First-principles data

Task: estimate the PBE0+D3(BJ) result for a C substitutional on N (C_N) (site 2 of 6) in InAl2N3 (indium aluminum nitride) (Cm) (1 of 18 replaced).
Answer: net μ_spin per cell 1 μB and maximum local spin moment 0.355 μB

Q: What does PBE give for the (001) facet of β-tin (12.1 Å thick film)?
A: The vacuum work function is 4.0 eV.
In the lab, Sn (I41/amd) shows a work function of 4.35 eV.

Q: What does PBE+D3(BJ) give for a 2D form of WSSe (P-3m1) (4 layers thick)?
A: The theoretical band-gap energy is 0.8 eV.
In the lab, WSSe (P3m1) shows an optical gap of 1.9 eV (film, 1 layer, 0 K, photoluminescence).

Q: What does PBE0@PBE give for a 2D form of ordered Hf0.5Zr0.5S2 (C2/m) (2 layers thick)?
A: The E_vac − E_CBM is 4.5 eV.

Task: estimate the HSE03 result for ordered PbHf0.75Zr0.25S3 (Pm).
Answer: theoretical band-gap energy 1.5 eV

Q: What does vdW-DF-cx give for Mn2P2As3BrCl2 (Cm)?
A: The magnetic moment per atom is 0.9 μB/atom.

Q: What does LDA give for a 2D form of TaW3S8 (tantalum tungsten sulfide) (Cm) (1L nanosheet)?
A: The density of states N(E) averaged over approximately EF ± 0.2 eV is 0.270 states/eV per atom.

Q: What does PBE give for a neutral In vacancy (V_In) in ordered Sc0.5In0.5N (R-3m) (32-atom supercell)?
A: The mean radial displacement of the defect's first coordination shell (positive outward) is 0.118 Å and the displacement d_max of the most displaced host atom is 0.136 Å.